DFT results

## Mg2Bi (P6/mmm)
PET-OMat-S (machine-learned potential) results
minimum optical phonon frequency ω_min at the Γ point (imaginary modes negative): -100.0 cm^-1

## Ti2CuAl (Cmmm), under uniaxial strain of +3.6% in the [100] direction, other dimensions fixed
DFT-r2SCAN results
calculated band-gap energy: 0.0 eV

## RuCoIr2Si8 (P2/m), +3% uniaxial strain along [010]
PET-OMAD-S (machine-learned potential) results
volume per atom: 15 Å³ per atom

## MnSnNP (P3m1), uniaxial strain ε = +1% along [1-100]
DFT-PBEsol results
volume per atom: 16 Å³ per atom

## InB7N8 (Imm2)
PBE+D3(BJ) results
remark: doubtful: the gap is so narrow that the bands may be inverted
effective mass of electrons: 0.85 m₀

## ordered Si1.5Ge1.5N4 (Pm), -2.25% (001) biaxial strain, out-of-plane dimension fixed
DFT-PBE results
remark: doubtful: it includes the strain energy of another functional's geometry
strain-induced change in total energy: 36.10 meV per atom

## Mg2SnS4 (Pnma), uniaxial strain ε = -1.2% along [010]
HSE06@PBE results
calculated direct band gap: 3.084 eV
observed: unstrained Mg2SnS4 (orthorhombic, Pnma): band gap = 2.05 eV (approximate)

## FeCoB2 (I-4m2)
DFT-PBEsol results
volume per atom: 8 Å³ per atom

## rubidium hexafluoroarsenate (R-3)
PBE+D3 results
remark: doubtful
volume per atom: 17 Å³ per atom

## huntite-type YFe3B4O12 (R32)
PBE+U results
largest atomic spin magnetic moment: 4.360 μ_B

## palladium hydride (Fm-3m), (001) plane strained biaxially by -0.8%
AM05 results
density of states within about 0.2 eV of the Fermi energy: 0.240 states/eV per atom
average Fermi velocity: 7.608 10⁵ m/s

## ordered In0.5Ga0.5S0.5Se0.5, 2D slab
DFT-PBE results
remark: doubtful
CBM depth below vacuum: 3.9 eV

## K5CuSb2 (R-3m), (0001) plane strained biaxially by +1.2%
DFT (LDA) results
volume per atom: 33 Å³ per atom

## Cd2Ta2O7 (Fd-3m), +6.75% shear strain between [001] and [110]
DFT-PBEsol results
mean NN distance: 2.033 angstrom
minimum first-shell coordination distance d_min of Cd: 2.196 angstrom
longest Cd bond length in the first coordination shell: 2.307 angstrom

## SbB3N4 (Pmm2)
MACE-MPA-0 (machine-learned potential) results
remark: doubtful: it includes the strain energy of another functional's geometry
formation energy: -0.1 eV/atom

## lithium bismuthide (P63/mmc), uniaxial strain ε = -2.4% along [0001]
DFT-PBE results
⟨ε_⊥⟩: 0.049 %

## wurtzite gallium(III) arsenide
DFT-PBE results
volume per atom: 24 Å³ per atom
observed: GaAs (F-43m): volume = 22.59 Å³/atom (diffraction)

## ordered Sn0.125Si0.875 (Pm), (001) plane strained biaxially by -0.5%
DFT-PBEsol results
volume per atom: 21 Å³ per atom

## magnesium metastannate (R32)
DFT-PBEsol results
volume per atom: 11 Å³ per atom

## IrPtNi2Si4 (Pm)
MACE-MPA-0 (machine-learned potential) results
bulk elastic modulus: 179 GPa

## ZnO (F-43m), +1.8% shear strain between [001] and [110]
DFT-PBEsol results
m_h* (harmonic average over directions): 0.335 m₀
strain-induced change in total energy: 0.778 meV per atom
shear stress τ: 1.153 GPa
observed: unstrained ZnO (wurtzite, P63mc): hole mass = 0.6 m_e (298 K)

## β-molybdenum disilicide
AM05 results
formation energy: -0.6 eV/atom
observed: MoSi2 (I4/mmm): formation enthalpy = -31.48 kcal/mol (298 K)

## Sn2GeC (P-4m2)
DFT-PBEsol results
bulk elastic modulus: 79 GPa

## PHF2 (P212121)
vdW-DF-cx results
m_h* (harmonic average over directions): 1.046 m₀